Computed values

[PBE+D3(BJ)] CuBrI (P-4m2, tetragonal): atomic volume = 28.1 A^3/atom
[DFT (LDA)] S (Pbam, orthorhombic): atomic volume = 18.8 A^3/atom [measured: S (Fddd): volume 26.15 Å³/atom (293 K, diffraction)]